As measured, ZnO (P63mc) has a highest zone-centre phonon of 552 cm⁻¹ (the silent B1 mode, at 10 K, by inelastic neutron scattering, on a single crystal). Calculations on zincite (ZnO) ((0001) plane strained biaxially by -2.4%, remaining dimensions unchanged) with PBE (remark: without LO-TO splitting) yield a highest zone-center phonon of 572 cm⁻¹.

Calculations on B2 ScAg [Pm-3m] with PET-OMat-S (machine-learned potential) (remark: without LO-TO splitting) yield a highest zone-center phonon of 159 cm⁻¹.

Calculations on Sr2NCl [R-3m] with PBE (remark: without LO-TO splitting) yield a highest zone-center phonon of 374 cm⁻¹.

Calculations on Al2PSb [P3m1] (-2% [11-20] uniaxial strain) with CHGNet 0.3.0 (machine-learned potential) (remark: without LO-TO splitting) yield a highest zone-center phonon of 358 cm⁻¹.

Calculations on Hf3TiN2 [Amm2] with MACE-MPA-0 (machine-learned potential) (remark: without LO-TO splitting) yield a highest zone-center phonon of 522 cm⁻¹.

With MACE-MPA-0+D3(BJ) (machine-learned potential), we obtain for MgSn3O4 [P4mm] (remark: without LO-TO splitting) a highest zone-center phonon of 613 cm⁻¹.

With MACE-MPA-0 (machine-learned potential), we obtain for ThB6 [Pm-3m] (+1.6% biaxial strain parallel to (001)) (remark: without LO-TO splitting) a highest zone-center phonon of 1298 cm⁻¹.

With PBEsol, we obtain for KNaGeF6 [F-43m] (-0.5% biaxial strain parallel to (001)) (remark: without LO-TO splitting) a highest zone-center phonon of 598 cm⁻¹.

With MACE-MPA-0 (machine-learned potential), we obtain for H2CdGeO4 [Pm] (remark: without LO-TO splitting) a highest zone-center phonon of 2795 cm⁻¹.

When unstrained HfO2 (P21/c) is measured, the highest zone-centre phonon is 773 cm⁻¹ (Raman scattering). With MACE-MPA-0+D3(BJ) (machine-learned potential), we obtain for anatase HfO2 [I4_1/amd] (+0.5% biaxial strain parallel to (001)) (remark: without LO-TO splitting) a highest zone-center phonon of 569 cm⁻¹.

With PBEsol, we obtain for Os2FeSn [Fm-3m] (remark: without LO-TO splitting) a highest zone-center phonon of 216 cm⁻¹.

With r²SCAN, we obtain for Ru2GeSi [P21] (remark: without LO-TO splitting) a highest zone-center phonon of 426 cm⁻¹.

With PBE+D3, we obtain for HAsSe3 [R-3] (remark: without LO-TO splitting) a highest zone-center phonon of 798 cm⁻¹.

Calculations on CsKMgTe2 [P-4m2] with PBEsol (remark: without LO-TO splitting) yield a highest zone-center phonon of 226 cm⁻¹.

With PBEsol, we obtain for WMo [Cmmm] (uniaxial strain ∥ [001]: +1.5%, transverse dimensions constant) (remark: without LO-TO splitting) a highest zone-center phonon of 239 cm⁻¹.

Measurements on unstrained GeO2 (rutile-type, P42/mnm) find a highest zone-centre phonon of 873 cm⁻¹ (300 K, micro-Raman spectroscopy). With PBEsol, we obtain for α-cristobalite GeO2 [P41212] (+2.4% biaxial strain in the (001) plane) (remark: without LO-TO splitting) a highest zone-center phonon of 913 cm⁻¹.

Calculations on InGaAlSb3 [Cm] with SevenNet-0 (machine-learned potential) (remark: without LO-TO splitting) yield a highest zone-center phonon of 282 cm⁻¹.

Calculations on FeAsI [Pmn2_1] with r²SCAN (remark: without LO-TO splitting) yield a highest zone-center phonon of 281 cm⁻¹.

With PBE, we obtain for LaLuO3 [P3m1] (+1.6% uniaxial strain along [0001], other dimensions held) (remark: without LO-TO splitting) a highest zone-center phonon of 505 cm⁻¹.

Calculations on osbornite (TiN) (uniaxial strain ∥ [111]: +1.5%, transverse dimensions constant) with PET-MAD-S 1.6 (machine-learned potential) (remark: without LO-TO splitting) yield a highest zone-center phonon of 517 cm⁻¹.

With PBEsol, we obtain for LaNi2Ge2 [I4/mmm] (remark: without LO-TO splitting) a highest zone-center phonon of 244 cm⁻¹.

With PBE, we obtain for B20 CoGe [P2_13] (remark: without LO-TO splitting) a highest zone-center phonon of 284 cm⁻¹.

Calculations on MgPbZr2S6 [Pmm2] with PET-MAD-S 1.6 (machine-learned potential) (remark: without LO-TO splitting) yield a highest zone-center phonon of 424 cm⁻¹.

Experimentally, AlN (F-43m) has a highest zone-centre phonon of 646 cm⁻¹ (film, infrared spectroscopic ellipsometry). Calculations on wurtzite AlN [P6_3mc] with PET-MAD-S 1.6 (machine-learned potential) (remark: without LO-TO splitting) yield a highest zone-center phonon of 732 cm⁻¹.